Simulation summary

monoclinic TaPtS4 in P2/m, monoclinic, at a pressure of 0.5 GPa
functional: HSE06+D3(BJ)
mean atomic volume: 18.4 Å³/atom

trigonal WMo2S2Te4 in P3m1, trigonal, under uniaxial strain of +2% in the [11-20] direction
functional: vdW-DF2
mean atomic volume: 26.9 Å³/atom

orthorhombic Al2OTeCl2 in Pmmn, orthorhombic, at a pressure of 1 GPa
functional: rVV10
mean atomic volume: 20.0 Å³/atom

trigonal CoAg3C6N6 in P-31m, trigonal
functional: r2SCAN
remark: doubtful: two programs disagree under PBEsol
mean atomic volume: 17.5 Å³/atom

triclinic C18H12Cl4 in P-1, triclinic
functional: r2SCAN+D3(BJ)
effective mass of electrons: 0.58 m_e

rhombohedral AgSn2Sb in R-3m, rhombohedral
functional: r2SCAN
mean atomic volume: 26.3 Å³/atom

SnPb5SeTe5 in Cm
functional: HSE06
theoretical minimum vertical band gap: 0.978 eV

orthorhombic Mg2Pt4B in Cmmm, orthorhombic
functional: HSE06
theoretical VBM–CBM gap: 0.00 eV

orthorhombic BaLaCuS2Se in Cmcm, orthorhombic
functional: PET-OMat-S (machine-learned potential)
formation energy per atom: -1.68 eV/atom

monoclinic Ba2BiNbO6 in C2/m, monoclinic
functional: HSE06
effective mass of electrons: 0.48 m_e

rhombohedral Nb8CuNi3Ag12 in R-3m, rhombohedral
functional: PBEsol
DOS near EF (about ±0.4 eV): 1.278 states/eV per atom
spin polarization around the Fermi energy: -9.86 %
largest atomic spin magnetic moment: 0.418 μ_B

body-centered cubic silver phosphate, under biaxial strain of +1.5% in the (001) plane
functional: HSE06
crystallographic density Dx: 6.177 g/cm^3
average nearest-neighbour interatomic distance: 1.861 Å
shortest O nearest-neighbour distance: 1.547 Å
longest O–neighbour distance in the first coordination sphere: 1.547 Å
strain along the (001) plane normal: -1.786 %
measured: unstrained Ag3PO4 (cubic, P-43n): density = 6.37 g/cm³ (298 K)

Mg4Ti4FeRu3Ni4 in P-43m
functional: PET-OMat-S (machine-learned potential)
mean atomic volume: 13.9 Å³/atom

monoclinic AlGa3S4Br4 in Cm, monoclinic, using the AlGa3S4I4 cell parameters
functional: LDA
remark: doubtful
hole conductivity effective mass (directional harmonic mean): 1.421 m_e

trigonal Mo2W2S7Te in P3m1, trigonal, under uniaxial strain of +1.6% in the [11-20] direction
functional: rev-vdW-DF2
remark: doubtful: the gap is so narrow that the bands may be inverted
hole conductivity effective mass (directional harmonic mean): 1.122 m_e

anosovite-type tantalum(V) nitride, under uniaxial strain of -3% in the [001] direction
functional: r2SCAN
unit-cell edge length a: 3.918 Å
b-axis length: 10.33 Å
c: 10.00 Å
crystallographic density Dx: 10.06 g/cm^3
average nearest-neighbour interatomic distance: 1.998 Å
shortest N nearest-neighbour distance: 1.948 Å
measured: Ta3N5 (Cmcm): a = 3.886, b = 10.212, c = 10.262 Å (diffraction, on the paper's own axes); unstrained Ta3N5 (Cmcm): density = 9.85 g/cm³

rhombohedral NbSnPtTe6 in R3, rhombohedral
functional: rVV10
formation energy per atom: -0.23 eV/atom

tetragonal RuAl2 in I4/mmm, tetragonal, under uniaxial strain of +2% in the [110] direction
functional: r2SCAN
mean atomic volume: 13.9 Å³/atom

trigonal ordered ZnS0.25Se0.75 in P3m1, trigonal
functional: PET-OMat-S (machine-learned potential)
shear modulus (VRH average): 27.94 GPa
Hill Young's modulus EH: 72.15 GPa
single-crystal elastic constant C11: 96.37 GPa
single-crystal elastic constant C12: 41.77 GPa
single-crystal elastic constant C13: 32.17 GPa
single-crystal elastic constant C33: 113.5 GPa

hexagonal nickel trialuminide in P63/mmc, hexagonal
functional: LDA
mean atomic volume: 13.8 Å³/atom

monoclinic Mg2Ta2O7 in C2/m, monoclinic
functional: HSE06
formation energy per atom: -2.92 eV/atom

rhombohedral WMn3Te8 in R-3m, rhombohedral
functional: N12-SX
largest atomic spin magnetic moment: 3.303 μ_B

tetragonal CaMnO2 in P4/mmm, tetragonal
functional: LDA (VWN)
remark: not the ground state
total magnetic moment per atom: 0.84 μB/atom

monoclinic Sr2HfSbO6 in P21/c, monoclinic
functional: MACE-MPA-0 (machine-learned potential)
mean atomic volume: 14.2 Å³/atom

orthorhombic Ca3GeO in Imma, orthorhombic
functional: HSE03
theoretical minimum vertical band gap: 0.487 eV
measured: band gap = 0.8 eV (powder, diffuse reflectance)

zircon-type lutetium orthovanadate, under biaxial strain of -3% in the (001) plane
functional: HSE06
unit-cell edge length a: 6.842 Å
c: 6.348 Å
crystallographic density Dx: 6.481 g/cm^3
average nearest-neighbour interatomic distance: 1.773 Å
shortest O nearest-neighbour distance: 1.689 Å
longest O–neighbour distance in the first coordination sphere: 1.689 Å
measured: LuVO4 (zircon-type, I41/amd): density = 6.266 g/cm³ (single crystal, 296 K, X-ray density, single-crystal X-ray diffraction); unstrained LuVO4 (I41/amd): a = 7.027, c = 6.231 Å (295 K, powder XRD)

rhombohedral In7P6Sb in R3m, rhombohedral
functional: mBEEF
theoretical VBM–CBM gap: 0.00 eV

triclinic PdCu4Ni2 in P-1, triclinic
functional: HSE06
formation energy per atom: 0.04 eV/atom

cubic Mg7Sn in Fm-3m, cubic
functional: r2SCAN
unit-cell edge length a: 8.958 Å
crystallographic density Dx: 2.669 g/cm^3
average nearest-neighbour interatomic distance: 3.167 Å
shortest Mg nearest-neighbour distance: 3.167 Å
longest Mg–neighbour distance in the first coordination sphere: 3.167 Å

monoclinic Ag2YGaGeO6 in C2, monoclinic, at a pressure of 1.5 GPa
functional: r2SCAN
theoretical minimum vertical band gap: 1.858 eV

rhombohedral SrBiFeSnO6 in R3, rhombohedral, using the SrBiFeTiO6 cell parameters
functional: MS2
total magnetic moment per atom: 0.10 μB/atom

cubic NbV4Rh in F-43m, cubic, under uniaxial strain of -1.5% in the [001] direction
functional: HSE06
mean atomic volume: 14.0 Å³/atom